Q: What does DSH give for Al2S2IBr (space group Cm)?
A: The calculated bandgap energy is 4.04 eV.

Q: What does hybrid DFT (HSE06) give for B3GaP4 (space group P3m1) (remark: doubtful: it includes the strain energy of another functional's geometry)?
A: The heat of formation is -0.26 eV atom⁻¹.

As measured, Cu2In (η, P63/mmc) has a formation enthalpy of -24 kJ/mol.
Task: estimate the hybrid DFT (HSE06) result for Cu2In (space group R3m).
Answer: heat of formation 0.15 eV atom⁻¹

Q: What does HSE12 give for VAuAl (space group P6_3/mmc) (remark: not the ground state)?
A: The DOS within ~0.2 eV of EF is 0.222 states/eV per atom, the spin polarization around the Fermi energy is 10.69 %, the Hill-averaged shear modulus GH is 64.73 GPa, the E_VRH is 165.2 GPa, the C11 is 265.0 GPa and the C12 is 100.4 GPa.

Task: estimate the GAM result for Nb4Mo3Pt (space group Pmmm) (+1.5% biaxial strain in the (001) plane).
Answer: DOS within ~0.2 eV of EF 0.777 states/eV per atom, strain energy per atom 7.528 meV per atom and mean in-plane stress σ∥ (positive = tensile) 5.186 GPa

Q: What does DFT (PBEsol) give for Ba3Ti2S6 (space group I4/mmm) ((001) in-plane biaxial strain of +1%, no out-of-plane cell relaxation) (remark: without LO-TO splitting)?
A: The highest Γ-point phonon frequency is 389 cm-1.

Task: estimate the DFT-LDA result for RbAuH2I4 (space group I222).
Answer: mean atomic volume 30.2 Å³/atom

Task: estimate the DFT (r2SCAN) result for VHfTaO6 (space group P4_2nm).
Answer: ρ 8.076 g/cm3, mean NN distance 2.000 Å, cell parameter a 4.732 Å, c-axis length 9.299 Å and avg. NN distance at the Hf site (6 neighbors) 2.080 Å

Task: estimate the DFT (r2SCAN) result for MgCd2Zn2S5 (space group Imm2) (+0.5% equibiaxial strain in (001)) (remark: without LO-TO splitting).
Answer: highest Γ-point phonon frequency 386 cm-1

Task: estimate the M06 result for LiBiOSe (space group P4/nmm) (-1.5% equibiaxial strain in (001)).
Answer: calculated bandgap energy 3.10 eV

Q: What does DFT-LDA give for Cd4SnSiO8 (space group P2/m) (remark: doubtful: it includes the strain energy of another functional's geometry)?
A: The heat of formation is -1.81 eV atom⁻¹.

As measured, CdSnO3 (R-3) has a band gap of 3.07 eV (ilmenite).
Q: What does vdW-DF give for ilmenite CdSnO3 (space group R-3)?
A: The calculated bandgap energy is 0.66 eV.

Q: What does TASK give for FrAu2CuS2 (space group C2/m)?
A: The calculated bandgap energy is 2.39 eV.

Task: estimate the hybrid DFT (HSE06) result for Cs4TeSe (space group P4/mmm).
Answer: lowest optical phonon frequency at Γ (imaginary shown as negative) 34.11 cm-1

In experiments on Sn6SiO8 (P63mc) at ambient pressure, the volume is 18.77 Å³/atom (diffraction).
Task: estimate the MS0 result for Sn6SiO8 (space group F-43m) (pressure: 7.5 GPa).
Answer: mean atomic volume 16.0 Å³/atom

Q: What does hybrid DFT (HSE06) give for V3Mo (space group Fm-3m)?
A: The DOS within ~0.2 eV of EF is 1.056 states/eV per atom and the average Fermi velocity is 5.877 10⁵ m/s.

In experiments on AgAlO2 (β, cristobalite type), the band gap is 2.95 eV.
Q: What does DD-PBE0 give for 2H-silver aluminum oxide?
A: The calculated bandgap energy is 2.90 eV.

Task: estimate the PBEsol+D3(BJ) result for Si5C3 (space group Amm2).
Answer: DOS within ~0.2 eV of EF 0.247 states/eV per atom

Q: What does TM give for NbMo2 (space group Cmcm)?
A: The mean atomic volume is 16.3 Å³/atom.

Task: estimate the hybrid DFT (HSE06) result for Ac2SeSTe (space group P3m1).
Answer: calculated bandgap energy 2.87 eV

In experiments on NiP2 (C2/c), the density is 4.576 g/cm³ (x-ray).
Q: What does DFT (r2SCAN) give for NiP2 (nickel diphosphide) (space group Pnnm)?
A: The ρ is 4.883 g/cm3, the mean NN distance is 2.201 Å, the cell parameter a is 4.364 Å, the b is 5.444 Å, the c-axis length is 3.453 Å and the min. NN distance for Ni is 2.240 Å.

Q: What does hybrid DFT (HSE06) give for HgZnSeS (space group Cc)?
A: The ρ is 6.433 g/cm3, the mean NN distance is 2.438 Å, the cell parameter a is 8.231 Å, the b is 8.229 Å, the c-axis length is 7.040 Å and the β (conventional cell) is 125.3 degrees.

Q: What does DFT (PBEsol) give for Cd2HgZnSe4 (space group P-4m2)?
A: The compression modulus is 55 GPa.

Q: What does GAM give for Co2AlSi3 (space group Pn-3m)?
A: The heat of formation is -0.36 eV atom⁻¹.

Q: What does DFT (r2SCAN) give for IrPtSn4 (space group P4/mmm) (+1.6% biaxial strain in the (001) plane, other dimensions held)?
A: The mean NN distance is 2.796 Å, the minimum first-shell distance around Ir is 2.791 Å and the maximum first-shell Ir–neighbour separation r_max is 2.791 Å.

Q: What does DFT (r2SCAN) give for hexagonal YPdAl (space group P-62m)?
A: The bulk resistivity at room temperature is 35.6 μΩ·cm.

Q: What does AM05 give for La3Fe2RuCo6 (space group C2/m) (remark: doubtful: it includes the strain energy of another functional's geometry)?
A: The heat of formation is 0.14 eV atom⁻¹.

In experiments on ZrS (P4/nmm), the volume is 19.88 Å³/atom (diffraction).
Task: estimate the AM05+SOC result for ZrS (zirconium monosulfide) (space group P4/nmm).
Answer: mean atomic volume 17.3 Å³/atom

Q: What does SCAN give for RbKO2 (space group C2/c)?
A: The heat of formation is -1.22 eV atom⁻¹.

Task: estimate the PET-OMAD-S (machine-learned potential) result for HfZr3N4 (space group Pmmm).
Answer: compression modulus 247 GPa

Task: estimate the hybrid DFT (HSE06) result for Ti2MoC (space group C2/m) (lattice fixed to that of Ti2NbC) (remark: without LO-TO splitting).
Answer: highest Γ-point phonon frequency 639 cm-1

Q: What does DFT-LDA give for ε-indium monoselenide (+1% uniaxial deformation along [11-20])?
A: The mean atomic volume is 28.0 Å³/atom.